Calculated properties

Task: estimate the GGA-PBEsol result for zinc-blende HgSe (space group F-43m) (at 2 GPa).
Answer: isotropic aggregate VP 3.079 km s⁻¹, transverse acoustic velocity vT in polycrystalline form 1.249 km s⁻¹ and Debye temperature from elastic constants 138.6 K
In the lab, HgSe (F-43m) at ambient pressure shows a Debye temperature of 151 K.

Task: estimate the PET-OMAD-S (machine-learned potential) result for In4SbP3 (space group P-43m, no. 215).
Answer: isotropic aggregate VP 4.288 km s⁻¹, transverse acoustic velocity vT in polycrystalline form 2.331 km s⁻¹ and Debye temperature from elastic constants 256.5 K

Q: What does PET-OMAD-S (machine-learned potential) give for NbCu2Al (space group Fm-3m, no. 225)?
A: The isotropic aggregate VP is 4.989 km s⁻¹, the transverse acoustic velocity vT in polycrystalline form is 1.964 km s⁻¹ and the Debye temperature from elastic constants is 276.4 K.

Task: estimate the GGA-PBEsol result for B2 RhAl.
Answer: isotropic aggregate VP 6.500 km s⁻¹, transverse acoustic velocity vT in polycrystalline form 3.495 km s⁻¹ and Debye temperature from elastic constants 492.5 K

Q: What does DFT-LDA give for InGa3Sb4 (space group P-43m, no. 215)?
A: The isotropic aggregate VP is 3.990 km s⁻¹, the transverse acoustic velocity vT in polycrystalline form is 2.231 km s⁻¹ and the Debye temperature from elastic constants is 240.8 K.

Q: What does PET-OMAD-S (machine-learned potential) give for Si (2 GPa)?
A: The isotropic aggregate VP is 8.311 km s⁻¹, the transverse acoustic velocity vT in polycrystalline form is 4.626 km s⁻¹ and the Debye temperature from elastic constants is 568.6 K.
Experiment gives Si (Fd-3m) at ambient pressure a longitudinal speed of sound of 8.95 km/s (298 K, isotropic average from elastic moduli) and a transverse speed of sound of 5.84 km/s (approximate). Experiment gives Si (diamond, Fd-3m) at ambient pressure a Debye temperature of 650 K (0 K).

Task: estimate the PET-OMAD-S (machine-learned potential) result for ullmannite-type PdSbS (space group P213).
Answer: isotropic aggregate VP 4.471 km s⁻¹, transverse acoustic velocity vT in polycrystalline form 2.247 km s⁻¹ and Debye temperature from elastic constants 278.6 K

Q: What does PET-OMAD-S (machine-learned potential) give for Nowotny–Juza LiCdN?
A: The isotropic aggregate VP is 4.741 km s⁻¹, the transverse acoustic velocity vT in polycrystalline form is 2.261 km s⁻¹ and the Debye temperature from elastic constants is 326.6 K.

Task: estimate the PET-OMAD-S (machine-learned potential) result for NbRu2Ti (space group Fm-3m, no. 225).
Answer: isotropic aggregate VP 5.773 km s⁻¹, transverse acoustic velocity vT in polycrystalline form 2.726 km s⁻¹ and Debye temperature from elastic constants 371.6 K

Q: What does GGA-PBEsol give for GaAl2PSb2 (space group Cm, no. 8)?
A: The isotropic aggregate VP is 5.023 km s⁻¹, the transverse acoustic velocity vT in polycrystalline form is 2.833 km s⁻¹ and the Debye temperature from elastic constants is 317.5 K.

Q: What does GGA-PBEsol give for zinc-blende AlAs (space group F-43m) (+0.5% uniaxial strain along [111])?
A: The isotropic aggregate VP is 5.796 km s⁻¹, the transverse acoustic velocity vT in polycrystalline form is 3.277 km s⁻¹ and the Debye temperature from elastic constants is 382.1 K.
Measurements on unstrained AlAs (F-43m) find a longitudinal speed of sound of 5.7 km/s (approximate, derived from GaAs/AlAs superlattice line frequencies with elastic model, along growth axis, Raman folded acoustic phonons) and a Debye temperature of 416 K (single crystal).

Task: estimate the GGA-PBEsol result for B20 CoSi (space group P213, no. 198) (4.5 GPa).
Answer: isotropic aggregate VP 7.984 km s⁻¹, transverse acoustic velocity vT in polycrystalline form 4.418 km s⁻¹ and Debye temperature from elastic constants 672.2 K
When CoSi (P213) at ambient pressure is measured, the Debye temperature is 625 K (single crystal, from elastic constants, from measured low-temperature elastic constants).